DFT results

crystal & symmetry & theory & remark & atomic volume [A^3/atom] & experiment \\
\hline
Ba2As & I4/mmm & r2SCAN & - & 38.0 & volume = 38.07 Å³/atom (diffraction) \\
Hf$_{4}$AlP & P4/mcc, #124 & r2SCAN & - & 18.8 & - \\
Na$_{2}$Lu$_{2}$SO$_{3}$ & C2, #5 & PET-OMAD-S+D3(BJ) (machine-learned potential) & doubtful: the cell's symmetry or starting geometry may have kept it from a lower structure & 14.6 & - \\
CoMg$_{4}$ & Pm$\bar{3}$m, #221 & r2SCAN & - & 21.8 & - \\
KLiZnTe$_{2}$ & I$\bar{4}$m2, #119 & PET-OMat-S (machine-learned potential) & - & 29.5 & - \\
Ga$_{5}$N$_{2}$As$_{2}$Sb & Cm, #8 & r2SCAN & - & 18.5 & - \\
Hf$_{2}$MoZn$_{2}$ & Cmmm, #65 & PBEsol & - & 17.3 & - \\
ordered Rb$_{0.5}$Na$_{0.5}$MgBi & P4mm, #99 & PET-MAD-S 1.6 (machine-learned potential) & - & 33.7 & - \\
ordered Sc$_{0.25}$In$_{0.5}$Ga$_{0.25}$N & Cm, #8 & r2SCAN & - & 11.5 & - \\
Pb$_{3}$CdTe$_{4}$ & R$\bar{3}$m, #166 & r2SCAN & - & 33.1 & - \\
CsRb$_{4}$CuSb$_{2}$ & R$\bar{3}$m, #166 & r2SCAN & - & 40.8 & - \\
Cd$_{2}$HgS$_{2}$Te & Imm2, #44 & HSE06 & - & 28.5 & - \\
NaBi2NbO6 & P21/c & HSE06 & - & 13.8 & - \\
Sc5Se4S & Immm & PBEsol & - & 19.1 & - \\
Sr$_{3}$Ti$_{2}$O$_{6}$ & I4/mmm, #139 & PET-OMat-S (machine-learned potential) & - & 14.3 & - \\
Nb$_{2}$MoGa$_{2}$ & P4/mbm, #127 & r2SCAN & - & 16.2 & - \\
rock-salt lanthanum mononitride & - & PBEsol & - & 18.0 & volume = 18.50 Å³/atom (diffraction) \\
Li$_{4}$PtO$_{4}$ & I4/m, #87 & HSE06 & doubtful: it relaxed to a cell whose proportions differ from the given one's by over 8% & 10.2 & - \\
Mg$_{6}$Bi$_{2}$N & Fm$\bar{3}$m, #225 & r²SCAN-L & - & 20.1 & - \\
L21 ZrNi$_{2}$Sn & - & PBEsol & - & 15.1 & volume = 15.45 Å³/atom (diffraction) \\
LaCuIn3 & Fmm2 & r2SCAN & - & 23.9 & - \\
Sc$_{8}$Bi$_{3}$SbS$_{4}$ & Fmm2, #42 & PBEsol & - & 21.5 & - \\
KAuS$_{2}$ & P4/mbm, #127 & HSE06 & - & 25.5 & - \\
Na2HgSnSe4 & I-42m & PET-OMAD-S (machine-learned potential) & - & 24.6 & - \\